First-principles data

PET-OMat-S (machine-learned potential) run on Ni3 Pd1 Pt4 Si8 (Pm, No. 6) finished: shear modulus (VRH average) = 66.63 GPa, isotropic Young's modulus in the Voigt–Reuss–Hill (VRH) scheme = 176.3 GPa, maximum zone-centre vibrational frequency of the computational cell = 423.4 cm^-1, energy of mixing ΔE_mix (reference states: PtNiSi2 and PtPdSi2, both in space group Pm) = -1.614 meV/atom
PET-MAD-S 1.6 (machine-learned potential) run on ordered Ge1.5Sn1.5P4 (P-6, No. 174) finished: shear modulus (VRH average) = 20.75 GPa, isotropic Young's modulus in the Voigt–Reuss–Hill (VRH) scheme = 52.62 GPa, c11 = 66.08 GPa, c12 = 21.41 GPa, c13 = 17.33 GPa, c33 = 100.5 GPa
DFT (PBE) run on MnP-type chromium phosphide finished: heat of formation = -0.56 eV/atom; vs observed: formation enthalpy -0.6434 eV/atom (298.15 K, chemical vapour transport equilibria)
rev-vdW-DF2 run on S2 Se2 V1 W1 (P3m1, No. 156) finished: density of states within about 0.4 eV of the Fermi energy = 0.326 states/eV per atom, near-E_F spin polarization = -16.09 %, largest single-site spin moment (m_max) = 0.717 μB
r2SCAN meta-GGA run on hexagonal cadmium telluride, Te(Cd)^0, 36-atom supercell, Cd-rich conditions finished: defect formation enthalpy ΔH_f = 3.76 eV
DFT (PBE) run on rutile-type tungsten dioxide, (001)-oriented surface, thickness t = 6.8 Å finished: E_surf = 1.56 J/m^2
HSE06@PBE run on ordered AgCl0.5Br0.5 (R-3m, No. 166), (11-20)-oriented surface, thickness t = 4.1 Å finished: theoretical E_g^dir = 4.112 eV
DFT (PBE) run on Be1 Ca1 Pb2 Ti1 (P4/nmm, No. 129), (100)-oriented surface, thickness t = 9.0 Å finished: mean NN distance = 2.673 Å, film thickness (nucleus to nucleus) = 7.710 Å, shortest interatomic distance = 2.443 Å
PW91 run on ditantalum silicide (I4/mcm, No. 140) finished: density of states within about 0.2 eV of the Fermi energy = 0.567 states/eV per atom
DFT (PBEsol) run on zirconium cobalt hydride (Cmcm, No. 63), (100)-oriented surface, thickness t = 5.3 Å finished: E_surf = 2.12 J/m^2
HSE06 hybrid DFT run on W2SSe3 (P3m1) finished: theoretical max. energy gap near E_F = 1.427 eV, theoretical gap between the highest occupied and lowest unoccupied levels = 1.427 eV
DFT (PBE) run on SnSiGe2 (R3m), under +3% of biaxial strain in the (0001) plane ({111} on the underlying cubic axes) finished: lattice parameter a = 4.298 Å, cell length c = 20.32 Å
DFT (PBEsol) run on zinc silicate (Pbam, No. 55) finished: volume = 9.1 Å3/atom; vs observed: Zn2SiO4 (R-3): volume 12.46 Å³/atom (diffraction)
DFT (PBE) run on Cu2 Mg1 O3 (Pmmn, No. 59), (100)-oriented surface, thickness t = 6.1 Å finished: density of states within about 0.2 eV of the Fermi energy = 0.501 states/eV per atom, near-E_F spin polarization = 71.91 %, largest single-site spin moment (m_max) = 0.385 μB
MEAM (force field) run on rock-salt titanium nitride, (001)-oriented surface, thickness t = 6.4 Å finished: E_surf = 1.31 J/m^2
r2SCAN meta-GGA run on wurtzite magnesium telluride (P6_3mc, No. 186), (10-10)-oriented surface, thickness t = 16.0 Å (remark: doubtful: it includes the strain energy of another functional's geometry) finished: E_surf = 0.35 J/m^2
RPBE+D3 run on BiSb3S2Te4 (Cm), Se substituting for S (next to 3 Bi), 1 in 6 (remark: doubtful: it includes the strain energy of another functional's geometry) finished: energy of substitution = -0.02 eV
B3LYP run on GdSc2InO6 (P-3m1) finished: theoretical bandgap = 3.77 eV
DFT (PBE) run on B3 N2 P1 (Cm, No. 8), Va(P)^0 (site 2 of 2), relative to the pure elements, supercell of 36 atoms finished: defect formation enthalpy ΔH_f = 2.13 eV
DFT-LDA run on zirconium monoarsenide (Fm-3m, No. 225) finished: density of states within about 0.4 eV of the Fermi energy = 0.484 states/eV per atom
DFT (PBEsol) run on ordered InAl0.5Ga0.5O3 (R3, No. 146) finished: B_0 = 179 GPa
DFT (PBE) run on N8 Sc7 Y1 (R-3m, No. 166), O(N) (site 4 of 4), 12.5% O-doped finished: theoretical gap between the highest occupied and lowest unoccupied levels = 0.000 eV
r2SCAN meta-GGA run on Co3 Nb2 Ta1 (P4/mmm, No. 123), substitutional vanadium impurity at the niobium site, 1 out of 8 finished: density of states within about 0.4 eV of the Fermi energy = 0.491 states/eV per atom, near-E_F spin polarization = 46.38 %, total spin magnetic moment of the cell = 22.31 μB, largest single-site spin moment (m_max) = 1.678 μB
DFT (PBE) run on ordered In0.5Al0.5As0.5Sb0.5 (R3m, No. 160), Sb(As)^0, relative to the pure elements, supercell of 28 atoms finished: defect formation enthalpy ΔH_f = 0.45 eV